Within MACE-MPA-0 (machine-learned potential), ZrTi3O8 in P2 (at 10 GPa) (remark: without LO-TO splitting) is found to have a maximum zone-center phonon frequency (no LO-TO splitting) of 812 cm^-1.

RuCuAl2 in Amm2, #38 (-3% biaxial strain in the (001) plane) was studied in DFT (PBEsol), where its maximum first-shell Cu–neighbour separation r_max equals 3.168 Å and its perpendicular strain ε⊥ along the (001) normal equals 4.096 %.

Within DFT (PBE), PtNi3Ge2Si2 in Pm, #6 (at 1.5 GPa) is found to have an electronic density of states near the Fermi level (within about 0.2 eV) of 0.329 states/eV per atom.

Al3As2Sb in I-4m2, #119 was studied in DFT (PBE), where its orientationally averaged effective hole mass (harmonic average) equals 0.212 m₀.

Within TPSS, TiTa in P4/mmm, #123 is found to have a formation enthalpy of 0.13 eV atom⁻¹.

Within DFT (PBEsol), Ba2ZrTiO6 in Pmm2, #25 (started as Pm) is found to have a calculated band gap of 2.35 eV. Experimentally, Ba2ZrTiO6 (alloy, Pm-3m) has a band gap of 3.3 eV (diffuse reflectance).

γ-P3N5 in Imm2 (-3.6% biaxial strain in the (001) plane, other dimensions held) was studied in PBE+D3(BJ), where its CBM effective mass equals 1.27 m₀.

AlCu in P-6m2, #187 was studied in EAM (force field) (remark: doubtful: it relaxed to a cell whose proportions differ from the given one's by over 8%), where its lowest zone-center optical phonon frequency (negative if imaginary) equals 115.3 cm^-1.

Within DFT (LDA), MoCoSi in P-62m, #189 (+1.5% uniaxial strain along [11-20], other dimensions held) is found to have an electronic density of states near the Fermi level (within about 0.2 eV) of 1.162 states/eV per atom.

Cu3Au5 in I4/mmm, #139 (-2.4% uniaxial strain along [110]) was studied in EAM (force field), where its average volume per atom equals 14.6 Å3/atom.

Within SevenNet-0 (machine-learned potential), Sr2TiPbO6 in Fm-3m is found to have an incompressibility of 127 GPa.

B2 NiMn was studied in DFT (PBEsol), where its net spin moment equals 2.15 μB per atom.

Within GFN1-xTB (tight binding), SnSi4C3Ge2 in R3m is found to have an average volume per atom of 15.9 Å3/atom.

Within PBE+D3(BJ), SnWS2Se2 in P-6m2, #187 is found to have an average volume per atom of 20.7 Å3/atom.

CaZnHf2O6 in P4/mmm, #123 was studied in MACE-MPA-0 (machine-learned potential), where its formation enthalpy equals -2.78 eV atom⁻¹.

Within hybrid DFT (HSE06), Pb2SSe in R-3m (on the lattice of Sn2SSe) (remark: doubtful: the step to a band edge, which was taken from another method's bands, may not hold here) is found to have a calculated band gap of 0.19 eV. When unstrained PbS0.5Se0.5 (alloy, Fm-3m) is measured, the band gap is 0.33 eV (300 K).

ScAgSe2 in R3m, #160 was studied in DFT (PBE), where its orientationally averaged effective hole mass (harmonic average) equals 0.325 m₀.

AlGa in P4/mmm (at 4 GPa) was studied in DFT (PBE), where its lattice constant a equals 2.921 Å, its length of lattice vector c equals 3.893 Å, its density equals 4.833 g/cc, its mean nearest-neighbour (NN) spacing equals 2.838 Å, its shortest center-to-vertex distance in the Ga coordination polyhedron equals 2.838 Å and its maximum first-shell Ga–neighbour separation r_max equals 2.921 Å.

Cr2OSI2 in Pmm2, #25 was studied in B3LYP, where its maximum spin magnetic moment on a single atom equals 3.078 μB.

Within r2SCAN+D3(BJ), AlB3N2P2 in P3m1, #156 (+2.4% biaxial strain in the (0001) plane, other dimensions held) (remark: doubtful) is found to have an elastic strain energy of 17.66 meV per atom.

K2HF in P4/mmm, #123 (+1% biaxial strain in the (110) plane) was studied in PET-MAD-S 1.6 (machine-learned potential), where its average volume per atom equals 20.4 Å3/atom.

Ga3SbAs2 in P3m1, #156 was studied in DFT (PBEsol), where its lowest zone-center optical phonon frequency (negative if imaginary) equals 41.52 cm^-1.

Pb4Zn2SeTe5 in Pm (-1.6% biaxial strain in the (010) plane) was studied in DFT (PBE), where its maximum first-shell Zn–neighbour separation r_max equals 2.728 Å and its perpendicular strain ε⊥ along the (010) normal equals 0.887 %.

Pb2ZrTiO6 in Pmm2 (started as Pm) was studied in DFT (PBE) (remark: doubtful: it includes the strain energy of another functional's geometry), where its formation enthalpy equals -2.37 eV atom⁻¹.

NbWN2I2 in Cm, #8 was studied in PBE+D3(BJ), where its lattice constant a equals 11.94 Å, its lattice parameter b equals 3.256 Å, its length of lattice vector c equals 5.632 Å, its density equals 8.558 g/cc, its mean nearest-neighbour (NN) spacing equals 2.308 Å and its β angle of the conventional unit cell equals 98.17 degrees.

Within PBE+D3, MgHgSeTe in R3m is found to have a CBM effective mass of 0.07 m₀.

Within DFT (PBE), CeRhIn5 in P4/mmm, #123 (-3.6% biaxial strain in the (001) plane, other dimensions held) is found to have an electronic density of states near the Fermi level (within about 0.2 eV) of 0.911 states/eV per atom, an electron spin polarization in an energy window around EF of 41.75 %, a maximum spin magnetic moment on a single atom of 0.605 μB, an elastic strain energy of 35.68 meV per atom and an average in-plane normal stress (+ tensile, − compressive) of -7.062 GPa. In the lab, unstrained CeRhIn5 (tetragonal HoCoGa5-type, P4/mmm) shows an ordered moment of 0.59 μB (single crystal, for Ce, neutron diffraction refinement).

CdHg4ZnSe6 in Cm, #8 (on the lattice of CdHg4ZnS6) was studied in HSE03, where its calculated minimum direct energy gap equals 1.030 eV.

A sheet of ZrSn2PtSe8 (+0.75% biaxial strain in its plane) was studied in DFT (PBEsol), where its mean nearest-neighbour (NN) spacing equals 2.592 Å, its out-of-plane distance between the outermost atoms equals 3.202 Å, its shortest center-to-vertex distance in the Sn coordination polyhedron equals 2.697 Å and its maximum first-shell Sn–neighbour separation r_max equals 2.710 Å.

WSSe in P-3m1 was studied in GW (G₀W₀@LDA) (remark: doubtful), where its calculated minimum direct energy gap equals 2.297 eV. Experiment gives WSSe (alloy, P63/mmc) an optical gap of 1.77 eV (1 layer, micro-photoluminescence peak).

Within DFT (PBE), Na4Fe3ZnAs4 in Pmm2 (+1% uniaxial strain along [100]) is found to have an electronic density of states near the Fermi level (within about 0.4 eV) of 0.633 states/eV per atom, an electron spin polarization in an energy window around EF of -31.28 %, a maximum spin magnetic moment on a single atom of 2.567 μB, an elastic strain energy of 0.348 meV per atom and a tension-positive uniaxial stress of 0.496 GPa.

rock-salt TiN in Fm-3m (-3.6% uniaxial strain along [111], other dimensions held) was studied in GFN1-xTB (tight binding), where its elastic strain energy equals 13.62 meV per atom and its tension-positive uniaxial stress equals -14.74 GPa.